Computed values

Task: estimate the PBEsol+D3(BJ) result for alpha-NaH₂N (+1.5% uniaxial strain along [001]).
Answer: cell volume per atom 10.1 Å³/atom
When unstrained NaH2N (Fddd) is measured, the volume is 11.79 Å³/atom (diffraction).

Q: What does PET-MAD-S 1.6 (machine-learned potential) give for wurtzite BP in P63mc?
A: The G_H is 158.3 GPa, the polycrystalline Young's modulus (Hill) is 361.5 GPa, the elastic stiffness coefficient c11 is 400.9 GPa, the elastic stiffness coefficient c12 is 72.97 GPa, the elastic stiffness coefficient c13 is 30.88 GPa and the elastic stiffness coefficient c33 is 444.1 GPa.
When BP (F-43m) is measured, the shear modulus is 136 GPa and the Young's modulus is 362 GPa (polycrystal, nanoindentation).

Q: What does PET-OMat-S (machine-learned potential) give for Ta2NbMoCo8 in P3m1?
A: The cell volume per atom is 12.5 Å³/atom.

Q: What does DFT (PBE) give for ψ-In₂Au₃ (+2% biaxial strain in the (0001) plane)?
A: The (0001) out-of-plane strain is -1.329 %.

Q: What does PET-OMat-S (machine-learned potential) give for tetragonal PdIr₂ in I4/mmm?
A: The lowest zone-center optical phonon frequency (negative if imaginary) is 119.1 cm-1.

Task: estimate the rSCAN result for hexagonal SnZnSc₂O₆ in P6̄m2.
Answer: calculated smallest direct gap 0.756 eV

Q: What does RPBE give for Al2TaNbS8 in C2 (+1.5% biaxial strain in the (001) plane)?
A: The average electron effective mass is 0.76 m₀.

Q: What does revTPSS give for hexagonal WTaS₂Se₂ in P6̄m2?
A: The N(E) within ~0.2 eV of E_F is 0.455 states/eV per atom.

Q: What does DFT (PBEsol) give for cubic La (lanthanum) in Im3̄m (at 1 GPa)?
A: The calculated VBM–CBM gap is 0.00 eV.
In the lab, La (γ, Im-3m) at ambient pressure shows a band gap of 0 eV (metallic, no gap).

Task: estimate the rev-vdW-DF2 result for hexagonal Ga₂SbBr in P6̄m2.
Answer: N(E) within ~0.2 eV of E_F 0.221 states/eV per atom

Q: What does DFT (PBEsol) give for tetragonal SnCs₂GeCl₆ in P4/m?
A: The directionally averaged hole effective mass (harmonic mean) is 0.064 m₀.

Task: estimate the DFT (PBEsol) result for cubic lead titanate.
Answer: directionally averaged hole effective mass (harmonic mean) 0.414 m₀, G_H 98.88 GPa, polycrystalline Young's modulus (Hill) 252.8 GPa, elastic stiffness coefficient c11 318.3 GPa and elastic stiffness coefficient c12 126.0 GPa
Measurements on it find a C11 of 234 GPa (cubic paraelectric, 783 K). Measurements on PbTiO3 (P4mm) find a Young's modulus of 81 GPa (298 K).

Task: estimate the DFT (PBEsol) result for ScAlN2 in R-3m (+3% uniaxial strain along [11-20]).
Answer: directionally averaged hole effective mass (harmonic mean) 0.477 m₀, total energy per atom referenced to zero strain 10.24 meV/atom and stress along the uniaxial loading direction (positive for tension) 10.94 GPa

Q: What does SevenNet-0 (machine-learned potential) give for NbRu in P4/mmm (+1% uniaxial strain along [110], other dimensions held)?
A: The lowest zone-center optical phonon frequency (negative if imaginary) is -58.12 cm-1.

Q: What does PET-OMat-S (machine-learned potential) give for anti-CdCl2-type Cs2O in R-3m (+2% biaxial strain in the (0001) plane)?
A: The cell volume per atom is 37.8 Å³/atom.
In the lab, unstrained Cs2O (R-3m) shows a volume of 33.10 Å³/atom (diffraction).

Q: What does WC give for cubic Si₃Sn in Fm3̄m?
A: The cell volume per atom is 18.0 Å³/atom.